First-principles data

Calculations on CdAs2 in I4_122 with optB86b-vdW yield an average volume per atom of 25.2 A^3/atom.

With r²SCAN, we obtain for ZnPdHo in P-62m (remark: 4f levels left out) a calculated band-gap energy of 0.00 eV.

Calculations on SnGa4Sb2Te in I-4 with HSEsol yield an average volume per atom of 28.6 A^3/atom.

Calculations on KSmB12 in Fm-3m with r²SCAN, for the best-conducting or the mean polarisation yield an interband onset energy (interband ε₂ = 1, best-conducting or average polarisation) of 1.90 eV and a ħω_p of the lowest plasmon (most conductive polarisation or polarisation average) of 0.61 eV.

With r²SCAN, we obtain for SnO2 in I-42d an average volume per atom of 22.4 A^3/atom. Measurements on SnO2 (P42/mnm) find a volume of 11.97 Å³/atom (diffraction).

Calculations on SnIn2CdAs4 in I-42m with r²SCAN+rVV10 yield a phonon MFP at 50% of cumulative κ_L at room temperature from the Boltzmann transport equation with r2SCAN of 309.6 nm and a τ_4ph⁻¹/τ_tot⁻¹ for heat-carrying modes (r2SCAN-BTE, T = 300 K) of 23.4 %.

Calculations on a (10-10)-oriented Sc2O2Se surface in P6_3/mmc with r²SCAN (remark: may be polar) yield a γ_surf of 1.68 J/m^2.

Calculations on In3CuCa2 in Cm with r²SCAN yield a density ρ of 5.47 g/cm³, an energy relative to competing phases of 39 meV/atom, an atomisation energy per atom of 3.00 eV/atom and a DOS(E_F) of 0.42 per eV per atom.

With r²SCAN, we obtain for AlIn3O6 in R3 (temperature: 300) a phonon thermal conductivity κ_ph in the direction where it is highest, from the Boltzmann equation with r2SCAN at room temperature of 10.42 W/(m K), a κ_L (avg., isotopically pure, 300 K, r2SCAN-BTE) of 10.38 W/(m K), a τ_4ph⁻¹/τ_tot⁻¹ for heat-carrying modes (r2SCAN-BTE, T = 300 K) of 3.0 %, a phonon MFP at 50% of cumulative κ_L at room temperature from the Boltzmann transport equation with r2SCAN of 108.4 nm, a r2SCAN-BTE κ_l ∥ a at room temperature of 10.42 W/(m K) and a lattice thermal conductivity along the b axis at room temperature (BTE, r2SCAN) of 10.42 W/(m K).

With r²SCAN+rVV10, at 300 K with vibrations, we obtain for In2Tm13 in C2/m a mean atomic volume at room temperature (r²SCAN, lattice vibrations included) of 28.43 A^3/atom.

With Boltzmann equation in PET-MAD, on a structure that the potential relaxed and DFT didn't, we obtain for zircon-type ScAsO4 in I4_1/amd (temperature: 300) a fractional contribution of the wave-like channel to κ_ph at room temperature from the BTE using a machine-learning potential (MLP) of 4.69 %, a MLIP-BTE ratio of four-phonon to total scattering for heat-conducting modes at room temperature of 7.0 %, a Λ_50 at room temperature (phonon BTE, MLIP) of 27.0 nm, a lattice thermal conductivity along the a axis at room temperature from the Boltzmann transport equation with a machine learning interatomic potential of 9.30 W/(m K), a bb component of the lattice thermal conductivity tensor at room temperature (BTE with MLIP force constants) of 9.30 W/(m K) and a c-axis lattice thermal conductivity at room temperature from the Boltzmann transport equation with a machine-learned potential of 13.29 W/(m K).

Calculations on ZnNiZr4 in I422 with phonons alone in PBEsol, at 300 K yield an electron mean free path λ (300 K) of 1.2 nm.